Computed values

Task: estimate the HSE06 result for Ti4Ir3PtGe4 (P-43m).
Answer: calculated bandgap energy 0.0 eV

Q: What does LDA (VWN) give for BaSn2S3 (I4/mmm)?
A: The calculated bandgap energy is 0.4 eV.

Q: What does HSE06 give for YInSc2Ga2N6 (Cm) (on the lattice of YInSc2Al2N6)?
A: The calculated bandgap energy is 2.5 eV.

Task: estimate the HSEsol result for Li2Tl2STe2Se (C2).
Answer: calculated bandgap energy 1.6 eV

Q: What does r2SCAN give for rhombohedral perovskite potassium niobate (+0.75% uniaxial strain along [1-100]) (remark: doubtful: the cells may differ in a second way, such as a distortion that only some of them made, so their differences needn't come from the stated change)?
A: The calculated bandgap energy is 2.7 eV.

Task: estimate the PBEsol result for In4HgSeTe2 (P2/m) (at 1 GPa).
Answer: calculated bandgap energy 0.0 eV

Q: What does HSE06 give for CuSnBi (P63mc) (at 4 GPa) (remark: doubtful: it relaxed to a cell whose proportions differ from the given one's by over 8%)?
A: The calculated bandgap energy is 0.0 eV.

Q: What does HSE06 give for CuAlS2 (P63/mmc) (-1.2% uniaxial strain along [11-20])?
A: The calculated bandgap energy is 2.4 eV.
In the lab, CuAlS2 (I-42d) shows a band gap of 3.55 eV (as the free exciton's energy, at 10 or 77 K, by photoluminescence, on a single crystal).

Q: What does WC give for BaCaMg (I4mm) (+1% biaxial strain in the (110) plane) (remark: doubtful: it relaxed to a cell whose proportions differ from the given one's by over 8%)?
A: The calculated bandgap energy is 0.0 eV.

Q: What does PBEsol give for Rb2ZnH4 (I4/mmm)?
A: The calculated bandgap energy is 1.4 eV.

Task: estimate the PBEsol0 result for SnC (P3m1) (+2.4% biaxial strain in the (0001) plane, other dimensions held).
Answer: calculated bandgap energy 1.9 eV

Task: estimate the HSE06 result for anti-CdI2-type dititanium oxide.
Answer: calculated bandgap energy 0.0 eV

Task: estimate the r2SCAN+SOC result for TaTiZnGa (I-4m2).
Answer: calculated bandgap energy 0.0 eV

Q: What does HSE06 give for Ba2Sb (I4/mmm) (-1.5% uniaxial strain along [110])?
A: The calculated bandgap energy is 0.0 eV.

Task: estimate the HSE06 result for BaNiSe3 (P63/mmc).
Answer: calculated bandgap energy 0.0 eV

Task: estimate the sX-LDA result for tetragonal silicon disulfide (I-42d) (+1.6% biaxial strain in the (100) plane).
Answer: calculated bandgap energy 3.8 eV

Q: What does OFR2 give for SrCa3Li2 (P4mm) (on the lattice of SrCa3Zn2)?
A: The calculated bandgap energy is 0.0 eV.

Task: estimate the HISS result for SrCdAsI (R-3m).
Answer: calculated bandgap energy 1.7 eV

Q: What does LDA give for Rb2CaCl2I2 (I4/mmm) (+2% biaxial strain in the (001) plane)?
A: The calculated bandgap energy is 4.0 eV.

Q: What does PBEsol give for BaAl2Se2Te2 (Cccm) (+2% uniaxial strain along [100])?
A: The calculated bandgap energy is 2.0 eV.

Q: What does r2SCANh give for PbBiVO5 (P-1) (at 2.5 GPa)?
A: The calculated bandgap energy is 3.6 eV.

Q: What does HISS+SOC give for Cd2SnSiP4 (I-4) (-2.4% biaxial strain in the (110) plane)?
A: The calculated bandgap energy is 2.2 eV.

Q: What does HSE03 give for Mg2Sc2Cu (I4/mmm) (-0.5% uniaxial strain along [100])?
A: The calculated bandgap energy is 0.0 eV.

Q: What does evGW0@r2SCAN give for antimony trifluoride (Ama2) (at 2 GPa) (remark: doubtful: the step to a band edge, which was taken from another method's bands, may not hold here)?
A: The calculated bandgap energy is 7.3 eV.
In the lab, SbF3 (Ama2) at ambient pressure shows an optical gap of 4.3 eV (UV-vis-NIR absorption edge).